crystal, symmetry, system, experimental value, theory, remark, calculated band-gap energy [eV]
Cu2Cr2PAs, P4mm, -, -, rev-vdW-DF2, -, 0.00
AlVSe4, -, "sheet, +0.75% biaxial strain in its plane", -, DFT (PBEsol), -, 0.00
ordered RuGe0.5Si0.5, Pmn21, -, "RuGe0.5Si0.5 (alloy, P213): band gap = 0.2 eV (electrical transport)", DFT (PBE), -, 0.00
TiSi2O6, C222, +2% biaxial strain in the (001) plane, -, r2SCAN meta-GGA, -, 4.49
FeCoNi2, Cmmm, -, -, PW91, -, 0.00
ordered Ga1.5Al0.5O3, Cm, "+1% equibiaxial strain in (100), other strain components zero", "Ga1.5Al0.5O3 (alloy, monoclinic beta, C2/m): band gap = 5.15 eV (film, XPS energy loss onset)", PBE+SOC, -, 2.19
ZrMn6Al3As3, P-6m2, "biaxial ε∥ = +4.5%, (0001) plane", -, WC, -, 0.00
ordered ZrTa0.5Nb0.5Si2, P2/m, "biaxial ε∥ = -2%, (100) plane", -, DFT (PBEsol), -, 0.00
ZrTiO4, P21/m, at 6 GPa, "ZrTiO4 (alloy, Pbcn) at ambient pressure: band gap = 3.65 eV (diffuse reflectance at room temperature)", r2SCAN meta-GGA, doubtful: the cell's symmetry or starting geometry may have kept it from a lower structure, 3.37
NbO2, C2/m, -, NbO2 (I41/a): band gap = 0.88 eV, optB88-vdW, -, 0.00
ZrSn3S8, -, "2D sheet, biaxial in-plane strain ε = +2.4%", -, HSE06 hybrid DFT, -, 1.70
Sn2PtS6, P-3m1, -, -, HSE06 hybrid DFT, -, 1.37
AsAlO3, R3m, under 4.5 GPa pressure, -, GW (G₀W₀@PBE), -, 5.36
TiMn2 Laves phase, -, "biaxial ε∥ = -2.25%, (0001) plane", -, rSCAN, -, 0.00
BAs, -, sheet, -, PBEsol0, -, 1.77
ordered BaZr0.5Ti0.5O3, I4mm, constrained to the Pb2ZrTiO6 lattice, "unstrained BaZr0.5Ti0.5O3 (alloy, Pm-3m): band gap = 3.3 eV (diffuse reflectance)", DFT (PBEsol), -, 2.43
CuCo2Te4, Fd-3m, -, -, DFT-LDA, -, 0.00
SnGeO2, Cmc21, at 1 GPa, -, HSE06@PBE, -, 2.17
PbGeMo2Te6, R3, "biaxial ε∥ = +3%, (0001) plane", -, DFT-LDA, -, 0.00
Bi, -, 2D sheet, -, DFT (PBEsol), -, 0.62
InGaSSe, P-6m2, -1% biaxial strain in the (0001) plane, -, PBE+D3(BJ), -, 0.79
ordered Cd0.25Zn0.75S0.875Se0.125, P3m1, "biaxial ε∥ = -1.6%, (0001) plane", -, DFT (PBEsol), -, 1.18
MoS2, -, "2D sheet, uniaxially strained by +3% along a shortest lattice vector", -, HSE06 hybrid DFT, -, 1.89
CdZn2S2Te, Imm2, constrained to the MgZn2S2Te lattice, -, HSE06@PBE, -, 1.35